DFT results

wurtzite AlN [P63mc], on the lattice of GaN
functional: GGA-PBEsol
elastic tensor component C33: 307.9 GPa
elastic tensor component C44: 102.6 GPa
Voigt-Reuss-Hill Poisson ratio ν_VRH: 0.185
aggregate compressional wave velocity VP: 9.979 km/s
speed of sound (shear waves, polycrystal): 6.204 km/s
θD from elastic constants: 905.3 K
measured: unstrained AlN (P63mc): C44 = 125 GPa, Poisson's ratio = 0.25 (ceramic, 298 K), longitudinal speed of sound = 11350 m/s, transverse speed of sound = 6280 m/s (ceramic); unstrained AlN (wurtzite, P63mc): C33 = 390 GPa (300 K), Debye temperature = 950 K (0 K, calorimetric)

rhombohedral LiO₃Os [R3̄c]
functional: GGA-PBEsol
elastic tensor component C33: 229.9 GPa
elastic tensor component C44: 115.1 GPa

trigonal Mo₂S₃Se₃Ti [P3m1]
functional: GFN1-xTB (tight binding)
remark: doubtful: it relaxed to a cell whose proportions differ from the given one's by over 8%
elastic tensor component C33: 73.04 GPa
elastic tensor component C44: 2.58 GPa
Voigt-Reuss-Hill Poisson ratio ν_VRH: 0.352

rhombohedral Pb₂Rh₃Te₂ [R3̄m]
functional: r²SCAN
elastic tensor component C33: 108.2 GPa
elastic tensor component C44: 42.66 GPa
Voigt-Reuss-Hill Poisson ratio ν_VRH: 0.284
aggregate compressional wave velocity VP: 3.552 km/s
speed of sound (shear waves, polycrystal): 1.951 km/s
θD from elastic constants: 230.8 K

trigonal As₂GaIn₂Sb [P3̄m1]
functional: GGA-PBE
elastic tensor component C33: 77.40 GPa
elastic tensor component C44: 29.99 GPa
Voigt-Reuss-Hill Poisson ratio ν_VRH: 0.351
aggregate compressional wave velocity VP: 3.529 km/s
speed of sound (shear waves, polycrystal): 1.689 km/s
θD from elastic constants: 196.0 K

tetragonal Ge₅Pb₃Sn₂ [I4̄m2]
functional: GGA-PBE
elastic tensor component C33: 58.30 GPa
elastic tensor component C44: 27.02 GPa
Voigt-Reuss-Hill Poisson ratio ν_VRH: 0.268
aggregate compressional wave velocity VP: 3.270 km/s
speed of sound (shear waves, polycrystal): 1.840 km/s
θD from elastic constants: 191.3 K

rhombohedral GaLi₂Ni₃ [R3̄m]
functional: GGA-PBEsol
elastic tensor component C33: 197.7 GPa
elastic tensor component C44: 47.34 GPa
Voigt-Reuss-Hill Poisson ratio ν_VRH: 0.283
aggregate compressional wave velocity VP: 5.613 km/s
speed of sound (shear waves, polycrystal): 3.086 km/s
θD from elastic constants: 439.7 K

trigonal C₆NbSi₅ [P3m1]
functional: GFN1-xTB (tight binding)
elastic tensor component C33: 370.3 GPa
elastic tensor component C44: 73.54 GPa

trigonal AlGaInN₃ [P3m1]
functional: DFT-LDA
elastic tensor component C33: 381.0 GPa
elastic tensor component C44: 71.23 GPa
Voigt-Reuss-Hill Poisson ratio ν_VRH: 0.289
empirically estimated Vickers hardness: 13.04 GPa
aggregate compressional wave velocity VP: 7.107 km/s
speed of sound (shear waves, polycrystal): 3.870 km/s

trigonal Nb₂S₃Se [P3m1]
functional: PBE+D3(BJ)
elastic tensor component C33: 61.64 GPa
elastic tensor component C44: 1.79 GPa
Voigt-Reuss-Hill Poisson ratio ν_VRH: 0.349

trigonal S [P3₁21]
functional: PBE+D4
elastic tensor component C33: 130.5 GPa
elastic tensor component C44: 16.85 GPa
Voigt-Reuss-Hill Poisson ratio ν_VRH: 0.261
measured: S (amorphous, glassy): Poisson's ratio = 0.379 (273 K)

hexagonal P₃Ta₂V [P6̄]
functional: vdW-DF-cx
elastic tensor component C33: 278.2 GPa
elastic tensor component C44: 72.75 GPa

LuPt4P2 [P42/mnm]
functional: GGA-PBEsol
elastic tensor component C33: 254.7 GPa
elastic tensor component C44: 56.25 GPa
Voigt-Reuss-Hill Poisson ratio ν_VRH: 0.385
aggregate compressional wave velocity VP: 4.150 km/s
speed of sound (shear waves, polycrystal): 1.794 km/s
θD from elastic constants: 240.5 K

2H-MoTe2 [P63/mmc]
functional: DFT-LDA
elastic tensor component C33: 58.50 GPa
elastic tensor component C44: 26.26 GPa
Voigt-Reuss-Hill Poisson ratio ν_VRH: 0.194
measured: C33 = 54 GPa (Raman interlayer breathing mode frequencies), C44 = 25 GPa (Raman interlayer shear mode frequencies)

2H-Se₂W [P6₃/mmc]
functional: r2SCAN+rVV10
elastic tensor component C33: 47.73 GPa
elastic tensor component C44: 16.08 GPa
Voigt-Reuss-Hill Poisson ratio ν_VRH: 0.205
measured: Se2W (2H, P63/mmc): C33 = 52.1 GPa (few layers, 300 K, Raman spectroscopy with linear chain analysis), C44 = 18.6 GPa (few layers, 300 K, Raman spectroscopy with linear chain analysis)

rhombohedral AsLiO₃ [R3̄c]
functional: GGA-PBEsol
elastic tensor component C33: 76.98 GPa
elastic tensor component C44: 18.83 GPa
Voigt-Reuss-Hill Poisson ratio ν_VRH: 0.268
aggregate compressional wave velocity VP: 4.491 km/s
speed of sound (shear waves, polycrystal): 2.529 km/s
θD from elastic constants: 376.5 K

tetragonal As₂SnZn [I4̄2d], in the ZnGeAs₂ lattice
functional: GGA-PBEsol
elastic tensor component C33: 125.3 GPa
elastic tensor component C44: 46.02 GPa
Voigt-Reuss-Hill Poisson ratio ν_VRH: 0.351
aggregate compressional wave velocity VP: 4.829 km/s
speed of sound (shear waves, polycrystal): 2.313 km/s
θD from elastic constants: 274.6 K
measured: unstrained As2SnZn (I-42d): transverse speed of sound = 2.49 km/s; unstrained As2SnZn (chalcopyrite, I-42d): Debye temperature = 271 K (calorimetric, 0 K value, low-temperature specific heat)

InAlO3 [P63/mmc], on the lattice of InGaO3
functional: GGA-PBE
elastic tensor component C33: 230.5 GPa
elastic tensor component C44: 97.45 GPa
Voigt-Reuss-Hill Poisson ratio ν_VRH: 0.258
aggregate compressional wave velocity VP: 6.764 km/s
speed of sound (shear waves, polycrystal): 3.866 km/s
θD from elastic constants: 558.4 K

Cd2MgTe3 [I-4m2]
functional: GGA-PBE
elastic tensor component C33: 45.19 GPa
elastic tensor component C44: 18.31 GPa
Voigt-Reuss-Hill Poisson ratio ν_VRH: 0.332
aggregate compressional wave velocity VP: 3.276 km/s
speed of sound (shear waves, polycrystal): 1.642 km/s
θD from elastic constants: 167.1 K

tetragonal Ag₂Cu₂SeTe [P4mm]
functional: GGA-PBEsol
elastic tensor component C33: 123.2 GPa
elastic tensor component C44: 7.06 GPa
Voigt-Reuss-Hill Poisson ratio ν_VRH: 0.428
aggregate compressional wave velocity VP: 3.487 km/s
speed of sound (shear waves, polycrystal): 1.236 km/s
θD from elastic constants: 159.3 K

hcp Mg
functional: BLYP
elastic tensor component C33: 58.56 GPa
elastic tensor component C44: 17.95 GPa
Voigt-Reuss-Hill Poisson ratio ν_VRH: 0.269
aggregate compressional wave velocity VP: 5.641 km/s
speed of sound (shear waves, polycrystal): 3.171 km/s
θD from elastic constants: 368.6 K
measured: C33 = 61.7 GPa (single crystal, 298 K, adiabatic, ultrasonic pulse), C44 = 16.6 GPa (hexagonal, single crystal, 293 K, isothermal), Poisson's ratio = 0.29 (hcp, polycrystal), longitudinal speed of sound = 5.8 km/s, transverse speed of sound = 3050 m/s (mean value), Debye temperature = 400 K (hcp)

trigonal In₄S₂SeTe [P3m1]
functional: PBE+D3(BJ)
elastic tensor component C33: 39.88 GPa
elastic tensor component C44: 10.63 GPa

trigonal Cd₃HgS₃Se [P3m1]
functional: DFT-LDA
elastic tensor component C33: 96.07 GPa
elastic tensor component C44: 13.07 GPa
Voigt-Reuss-Hill Poisson ratio ν_VRH: 0.389
aggregate compressional wave velocity VP: 3.793 km/s
speed of sound (shear waves, polycrystal): 1.618 km/s
θD from elastic constants: 185.5 K

1T-HfSe₂
functional: PBE+D3(BJ)
elastic tensor component C33: 46.23 GPa
elastic tensor component C44: 14.25 GPa
Voigt-Reuss-Hill Poisson ratio ν_VRH: 0.204